WB2 [#166]; r²SCAN; volume 9.1 Å3/atom [experimental value: WB2 (P6/mmm): volume 8.03 Å³/atom (diffraction)]
gamma''-NbNi3 [I4/mmm], +1% uniaxial strain along [001]; MS-PBEl; volume 12.0 Å3/atom [experimental value: unstrained NbNi3 (I4/mmm): volume 12.14 Å³/atom (diffraction)]
Nb2Ru [#140]; HISS; volume 17.0 Å3/atom
SO2 [#1], at 2 GPa; LDA; volume 12.8 Å3/atom [experimental value: SO2 (Aea2) at ambient pressure: volume 18.45 Å³/atom (143 K, diffraction)]
Be2CdZn2Te5 [I-4m2]; PET-MAD-S 1.6 (machine-learned potential); volume 27.3 Å3/atom
Ge7Si9 [P3m1]; PBEsol; volume 21.1 Å3/atom
cubic perovskite SrFeO3 [Pm-3m], +3% uniaxial strain along [001]; HSE06; volume 11.4 Å3/atom
ordered Si0.5Ge0.5Cl2 [#31]; PET-OMat-S+D3(BJ) (machine-learned potential); volume 28.8 Å3/atom
Zn3Au4Sn [Im-3m]; PBEsol; volume 16.7 Å3/atom
ordered InAs0.8Sb0.2 [#119], +0.8% uniaxial strain along [001]; GFN1-xTB (tight binding); volume 29.4 Å3/atom
RhPt5 [C2/m]; PET-OMat-S (machine-learned potential); volume 15.4 Å3/atom
LuCuGe [#186]; PBEsol; volume 17.2 Å3/atom
TmBi2O4Br [#123], -0.75% biaxial strain in the (001) plane; PBEsol; volume 16.7 Å3/atom [experimental value: unstrained TmBi2O4Br (P4/mmm): volume 16.95 Å³/atom (diffraction)]
ZnAsP [#8]; vdW-DF3-opt2; volume 17.9 Å3/atom
ZrAgZn2 [#216]; PBEsol; volume 16.5 Å3/atom
Ta2NbTi3C3 [#156]; r²SCAN; volume 13.5 Å3/atom